Computed values

1. Zr6Al2GaC3 (C2/m): r²SCAN average volume per atom 17.2 Å^3/atom
2. GeBiTe2Se (C2), +1% isotropic strain within the (001) plane: rVV10 average volume per atom 33.4 Å^3/atom
3. ordered In0.5Al0.5P (P3m1): r²SCAN (remark: without LO-TO splitting) ω_max(Γ) 417 cm^-1
4. K2GaF5 (P4/mmm): optB88-vdW average volume per atom 17.2 Å^3/atom
5. Ca2Cd3Se4Te (Cm): PBEsol highest zone-center phonon frequency of the computed cell 202.0 cm^-1, mh* (harmonic average over directions) 0.506 m0
6. ordered In0.4Ga0.2Al0.4P (I-4m2): r²SCAN mh* (harmonic average over directions) 0.278 m0
7. Ba2LaRuO6 (P-1): B3PW91 (remark: not the ground state) magnetic moment per atom 0.30 μ_B/atom
8. BaFeAsO6 (P312): LDA (VWN) (remark: not the ground state) highest spin magnetic moment among all atomic sites 2.174 Bohr magnetons
9. Hg4BeSeTe4 (R3m): B3LYP calculated Eg 0.32 eV
10. Rb2ScInBr6 (R-3): PBEsol (remark: without LO-TO splitting) ω_max(Γ) 222 cm^-1
11. WGe2 (I4/mmm): PBEsol average DOS within approximately ±0.4 eV of the Fermi level 0.272 states/eV per atom, highest zone-center phonon frequency of the computed cell 270.2 cm^-1
12. CoPtF6 (R-3): SevenNet-l3i5 (machine-learned potential) average volume per atom 13.3 Å^3/atom [experiment: volume 12.46 Å³/atom (diffraction)]
13. Ta2FeCoNi4 (Cmmm): HSE06 (remark: doubtful: the cell isn't fully relaxed) average volume per atom 12.8 Å^3/atom
14. ordered SnS0.5Se0.25Te0.25 (Cm): HSE06 calculated Eg 0.00 eV
15. ordered SnSe0.5S0.5 (I41/amd): PET-OMat-S (machine-learned potential) average volume per atom 26.4 Å^3/atom
16. Cu2ZnSnSe3Te (Cm), -2.4% isotropic strain within the (001) plane: r²SCAN average DOS within approximately ±0.2 eV of the Fermi level 0.036 states/eV per atom, E_strained − E_unstrained 6.591 meV atom⁻¹, direction-averaged in-plane stress σip (positive for tension) -1.842 GPa